Calculated properties

* InGa<sub>6</sub>As<sub>2</sub>Sb<sub>5</sub> [R3m, rhombohedral]: GGA-PBEsol lattice constant a 4.277 Å, lattice constant c 73.42 Å
* GeSb<sub>2</sub>Se<sub>4</sub> [R3m, rhombohedral], In<sub>Ge</sub> center, 25% In: rVV10 lattice constant a 4.107 Å, lattice constant c 39.36 Å, mean distance from the doped site to its 3 nearest neighbours 2.778 Å, change in volume per atom 0.532 %
* Sb<sub>4</sub>SeTe<sub>5</sub> [C2/m, monoclinic], Pb<sub>Sb</sub> center (next to 3 Se and 3 Te), 1 in 12: PBE+D3(BJ) lattice constant a 7.263 Å, lattice constant b 4.250 Å, lattice constant c 19.98 Å, mean distance from the doped site to its 6 nearest neighbours 3.103 Å, change in volume per atom 0.236 %
* V<sub>2</sub>MoRu [Fm-3m, cubic]: r²SCAN lattice constant a 6.046 Å
* IrCoCu₂Al₄ [Cmm2]: GGA-PBE lattice constant a 5.072 Å, lattice constant b 8.034 Å, lattice constant c 5.153 Å
* In<sub>3</sub>Al<sub>3</sub>N<sub>4</sub>P<sub>2</sub> [P3m1, trigonal]: r²SCAN lattice constant a 3.522 Å, lattice constant c 17.84 Å
* In<sub>2</sub>Ga<sub>2</sub>NAs<sub>3</sub> [Pm, monoclinic], Sn<sub>Ga</sub> center (next to 2 N), 12.5% Sn: GGA-PBEsol lattice constant a 6.542 Å, lattice constant b 3.929 Å, lattice constant c 6.883 Å, mean distance from the doped site to its 2 nearest neighbours 2.617 Å, change in volume per atom 1.661 %
* TaNbC2 [Pmm2]: GGA-PBE lattice constant a 2.878 Å, lattice constant b 3.054 Å, lattice constant c 5.291 Å, density 10.63 g/cm³, mean distance to the nearest neighbour 2.272 Å, mean distance from C to its 6 nearest neighbours 2.276 Å
* ScTiN2 [Pmmn]: GGA-PBE lattice constant a 3.080 Å, lattice constant b 4.382 Å, lattice constant c 6.198 Å
* MgIn<sub>5</sub>, thin film exposing the (10-10) face, about 10 Å thick ({11-20} on the underlying hexagonal axes): GGA-PBE lattice constant a 5.401 Å, lattice constant b 5.828 Å, mean distance to the nearest neighbour 3.230 Å, height between the outermost atoms 8.060 Å
* In<sub>4</sub>GaP<sub>2</sub>As<sub>3</sub> [R3m, rhombohedral], Te<sub>P</sub> center (next to 4 In), 16.7% Te: GGA-PBEsol lattice constant a 4.254 Å, lattice constant c 51.54 Å, mean distance from the doped site to its 4 nearest neighbours 2.877 Å, change in volume per atom 3.213 %
* NiO [R-3m, rhombohedral], F<sub>O</sub> center, 1 in 14: GGA-PBEsol lattice constant a 2.935 Å, lattice constant c 7.127 Å, mean distance from the doped site to its 6 nearest neighbours 2.159 Å, change in volume per atom 1.307 %
* NaTlO<sub>2</sub> [R-3m, rhombohedral], Cd<sub>Tl</sub> center, 1 in 7: GGA-PBEsol lattice constant a 3.357 Å, lattice constant c 16.49 Å, mean distance from the doped site to its 6 nearest neighbours 2.298 Å, change in volume per atom -0.716 %
* SnGeSe4 [I-4], Al substituting for Sn, 12.5% Al: GGA-PBEsol lattice constant a 5.753 Å, lattice constant c 10.10 Å, mean distance from the doped site to its 4 nearest neighbours 2.407 Å, change in volume per atom -2.132 %
* LaB6 [Pm-3m], Sr substituting for La, 1 in 4: r²SCAN lattice constant a 4.159 Å, mean distance from the doped site to its 24 nearest neighbours 3.059 Å, change in volume per atom 0.436 %
* InGa2AsSb2 [P3m1]: GGA-PBE lattice constant a 4.389 Å, lattice constant c 10.80 Å, density 5.277 g/cm³, mean distance to the nearest neighbour 2.631 Å, shortest distance between two atoms 2.496 Å
* orthorhombic MgGeN<sub>2</sub> [Pna2<sub>1</sub>, orthorhombic], O<sub>N</sub> center (site 1 of 2), 1 in 16: GGA-PBEsol lattice constant a 5.553 Å, lattice constant b 6.633 Å, lattice constant c 5.195 Å, mean distance from the doped site to its 4 nearest neighbours 2.043 Å, change in volume per atom 1.411 %
* Al<sub>2</sub>NP [R-3m, rhombohedral]: GGA-PBEsol lattice constant a 3.141 Å, lattice constant c 16.59 Å, density 3.477 g/cm³, mean distance to the nearest neighbour 2.219 Å, shortest distance between two atoms 2.150 Å
* TiSiO4 [Cmmm], F substituting for O (next to 1 Si and 2 Ti), 25% F: GGA-PBEsol lattice constant a 6.864 Å, lattice constant b 6.301 Å, lattice constant c 2.659 Å, mean distance from the doped site to its 3 nearest neighbours 2.096 Å
* CdSnPSb [R3m, rhombohedral]: GGA-PBE lattice constant a 4.430 Å, lattice constant c 21.91 Å, density 5.135 g/cm³, mean distance to the nearest neighbour 2.620 Å, shortest distance between two atoms 2.503 Å
* ferroelectric orthorhombic ZrO<sub>2</sub>: GGA-PBEsol lattice constant a 5.257 Å, lattice constant b 5.050 Å, lattice constant c 5.070 Å, density 6.081 g/cm³, mean distance to the nearest neighbour 2.066 Å, mean distance from Zr to its 7 nearest neighbours 2.155 Å [experiment: a = 5.26, b = 5.068, c = 5.077 Å (diffraction, on the paper's own axes); ZrO2 (phase not stated): density = 5.9 g/cm³ (ceramic, printed as specific gravity)]
* Mg<sub>6</sub>CrZnO<sub>8</sub> [P4/mmm, tetragonal], N<sub>O</sub> center (next to 4 Mg and 2 Zn), 1 in 16: GGA-PBEsol lattice constant a 4.223 Å, lattice constant c 8.515 Å, mean distance from the doped site to its 6 nearest neighbours 2.061 Å, change in volume per atom -0.585 %
* L10 AuCu [P4/mmm, tetragonal]: GGA-PBE lattice constant a 2.901 Å, lattice constant c 3.565 Å, density 14.42 g/cm³, mean distance to the nearest neighbour 2.718 Å, shortest distance between two atoms 2.718 Å [experiment: a = 2.8, c = 3.67 Å (X-ray diffraction); AuCu (tetra-auricupride, P4/mmm): density = 15.03 g/cm³]
* PtPd<sub>5</sub>Si<sub>3</sub> [Cm, monoclinic]: GGA-PBEsol lattice constant a 6.518 Å, lattice constant b 11.08 Å, lattice constant c 3.474 Å
* BN [P-6m2, hexagonal]: rVV10 lattice constant a 2.520 Å, lattice constant c 6.598 Å, density 2.272 g/cm³, mean distance to the nearest neighbour 1.455 Å, mean spacing of the layers 3.299 Å [experiment: a = 2.504, c = 6.674 Å (α-BN, graphite type); BN (c-BN, F-43m): density = 3.487 g/cm³ (298 K)]
* BeCl<sub>2</sub> [C2/c, monoclinic], S<sub>Cl</sub> center, 1 in 20: r²SCAN+D3(BJ) lattice constant a 7.287 Å, lattice constant b 9.780 Å, lattice constant c 5.106 Å, mean distance from the doped site to its 2 nearest neighbours 2.076 Å, change in volume per atom -0.294 %
* SnSi<sub>5</sub>C<sub>6</sub> [P3m1, trigonal], Al<sub>Si</sub> center (site 5 of 5), 1 in 15: GGA-PBE lattice constant a 3.178 Å, lattice constant c 15.74 Å, mean distance from the doped site to its 4 nearest neighbours 2.020 Å, change in volume per atom 0.453 %
* SrSnS<sub>3</sub> [Pnma, orthorhombic], In<sub>Sn</sub> center, 12.5% In: GGA-PBEsol lattice constant a 8.074 Å, lattice constant b 3.880 Å, lattice constant c 14.16 Å, mean distance from the doped site to its 6 nearest neighbours 2.631 Å, change in volume per atom -0.052 %
* YSc<sub>2</sub>InN<sub>4</sub> [I-4m2, tetragonal], under -0.75% of biaxial strain in the (001) plane: GGA-PBEsol lattice constant a 4.591 Å, lattice constant c 9.280 Å
* trigonal Cs<sub>3</sub>Sb<sub>2</sub>Br<sub>9</sub> [P-3m1, trigonal], Mg<sub>Sb</sub> center, 25% Mg: GGA-PBE lattice constant a 8.032 Å, lattice constant c 9.927 Å, mean distance from the doped site to its 6 nearest neighbours 2.829 Å, change in volume per atom -2.875 %
* TiTaO<sub>4</sub> [I4<sub>1</sub>md, tetragonal], Mn<sub>Ti</sub> center, 16.7% Mn: GGA-PBE lattice constant a 6.731 Å, lattice constant c 6.107 Å, mean distance from the doped site to its 6 nearest neighbours 2.134 Å, change in volume per atom 0.440 %
* Li<sub>2</sub>TaNbO<sub>6</sub> [R3, rhombohedral], Sn<sub>Nb</sub> center, 1 in 4: GGA-PBEsol lattice constant a 5.222 Å, lattice constant c 14.17 Å, mean distance from the doped site to its 6 nearest neighbours 2.080 Å, change in volume per atom 0.724 %